Simulation summary

Within PW91, a slab model of the (110) surface of ordered Ta$_{0.5}$Nb$_{0.5}$C (≈11-Å-thick layer, film plane {100} in the underlying cubic frame, outermost Nb exchanged for Hf) (remark: doubtful) is found to have a density of states within about 0.2 eV of the Fermi energy of 0.337 states/eV per atom. Within HSEsol, the trigonal Pb$_2$SnS$_2$Se(11-20) surface (P3m1) (8.5 Å thick film) is found to have a valence band maximum below the vacuum level of 4.87 eV. Tungsten at the tantalum position (W$_{\mathrm{Ta}}$) in rhombohedral ordered LiTa$_{0.5}$Nb$_{0.5}$O$_3$ (R3) (on 1 of 4 sublattice sites) was studied in PBE, where its substitutional energy equals 3.29 eV. C40 NbGe$_2$ was studied in PET-MAD-S 1.6 (machine-learned potential), where its compression modulus equals 138 GPa. the ferroelectric LiTaO$_3$(11-20) surface (10.4 Å thick film) was studied in r²SCAN+rVV10, where its γ$_{surf}$ equals 1.62 J/m^2. The (101) surface of PdPb2 (I4/mcm) (4.5 Å film) was studied in r²SCAN+SOC (remark: doubtful), where its density of states within about 0.2 eV of the Fermi energy equals 0.428 states/eV per atom. As measured, HfTiO4 (orthorhombic alpha-PbO2 type, disordered, Pbcn) has a formation enthalpy of -2034 kJ/mol (powder, 298 K, oxide-melt solution calorimetry with tabulated oxide enthalpies). Within PBE, monoclinic ordered Hf$_{0.5}$Ti$_{0.5}$O$_2$ (P2/c) is found to have an E$_{form}$ of -3.31 eV per atom. Within RPBE+D3, monoclinic ordered Mg$_{0.5}$Cd$_{0.5}$ClBr (Cm) is found to have a computed band gap of 3.55 eV.